Computed values

rev-vdW-DF2 run on r-boron nitride (R3m, rhombohedral), free-standing 2D crystal, 2-layer stack (remark: doubtful) finished: IP = 6.04 eV
HSE06@PBE run on Ge2SSe (P21/m), sheet, 2 layers finished: IP = 4.86 eV; vs experimental value: Ge2SSe (alloy, Pnma): ionisation energy = 5.6 eV (XPS)
LDA run on Cd4IBr5Cl2, free-standing 2D crystal (remark: doubtful) finished: IP = 6.85 eV
r2SCAN+D3(BJ) run on Na2Be2O3 (P21/c), (001) surface, 9.8 Å film finished: IP = 4.94 eV
r2SCAN run on HfSTe (P6_3mc, hexagonal), free-standing 2D crystal, 4-layer stack (remark: doubtful) finished: IP = 5.45 eV
HSE06 run on WSSe (P-3m1, trigonal), free-standing 2D crystal, 3-layer stack (remark: doubtful) finished: IP = 5.56 eV
HSE06 run on ZnHgTi2O4Cl4, free-standing 2D crystal (remark: doubtful) finished: IP = 8.35 eV
PBEsol run on GePtS2Se2 (P2/m), sheet, 2 layers finished: IP = 5.74 eV
HSEsol run on MgSnO3, (0001) film, about 10 Å thick, with Ca for the outermost Mg finished: IP = 4.80 eV
HSEsol run on indium monoantimonide-I (110), 14.1 Å thick finished: IP = 4.97 eV; vs experimental value: ionisation energy = 4.77 eV (single crystal, (110) face, photoelectric threshold)
LDA run on phenacite-type trigermanium tetranitride (0001), 6.2 Å thick finished: IP = 6.34 eV
PBE run on Zn2STe (11-20) (R3m, rhombohedral), 4.0 Å thick finished: IP = 5.72 eV
r2SCAN run on Mg2PCl (11-20) (P-6m2, hexagonal), 6.7 Å thick finished: IP = 5.01 eV
PBEsol+D3(BJ) run on Al3PAs2 (100) (I-4m2, tetragonal), 10.0 Å thick finished: IP = 5.31 eV
RPBE+D3 run on stannic selenide, free-standing 2D crystal finished: IP = 5.98 eV
PBEsol run on zinc blende gallium mononitride (110) (F-43m, cubic), 11.2 Å thick finished: IP = 5.83 eV; vs experimental value: GaN (P63mc): ionisation energy = 7.5 eV (p-type; sum of electron affinity and band gap)
r2SCAN run on Sb2SeSTe (P2/m), sheet, 3 layers finished: IP = 5.38 eV
HSEsol run on β-tritin tetranitride (0001) (P6_3/m, hexagonal), 3.5 Å thick finished: IP = 6.90 eV; vs experimental value: Sn3N4 (Fd-3m): ionisation energy = 5.9 eV (film)
HSE06@PBE run on Mg5Zn2O7 (C2/m), (100) surface, 9.4 Å film finished: IP = 6.07 eV
PBE run on PbAl2HfO6 (11-20) (P-3m1, trigonal), 3.5 Å thick finished: IP = 5.26 eV
LDA run on InGaSb2 (11-20) (P3m1, trigonal), 4.5 Å thick finished: IP = 5.20 eV
r2SCAN run on KHgAs (11-20) (P6_3/mmc, hexagonal), 6.8 Å thick finished: IP = 4.03 eV
PBE run on YAgTe2 (100) (P-42_1m, tetragonal), 10.4 Å thick finished: IP = 5.12 eV
PBE+D3(BJ) run on theta-Al2O3 (C2/m), (100) surface, 5.8 Å film finished: IP = 6.97 eV
HSE06 run on Al5PAs4 (100) (I-4m2, tetragonal), 4.0 Å thick finished: IP = 6.12 eV
PBE run on alpha-quartz silicon(IV) oxide (0001), 5.5 Å thick finished: IP = 8.23 eV; vs experimental value: SiO2 (amorphous): ionisation energy = 9.4 eV
PBEsol run on Sr2CN2Cl2 (C2/m), (100) surface, 4.8 Å film finished: IP = 5.24 eV
HSE06 run on CdHgZnSe3 (11-20) (P3m1, trigonal), 6.4 Å thick finished: IP = 6.15 eV
PBEsol run on BaCdAsF (100) (P4/nmm, tetragonal), 4.4 Å thick finished: IP = 3.70 eV
PBEsol run on As3P (R-3m), (10-11) surface, 5.4 Å film finished: IP = 4.04 eV
LDA run on trigonal tellurium (0001) (P3_121, trigonal), 11.9 Å thick finished: IP = 5.43 eV; vs experimental value: Te (P3121): ionisation energy = 4.9 eV (photoemission threshold)
r2SCAN+D3(BJ) run on CdI2-type magnesium dibromide (P-3m1, trigonal), free-standing 2D crystal, 3-layer stack finished: IP = 7.71 eV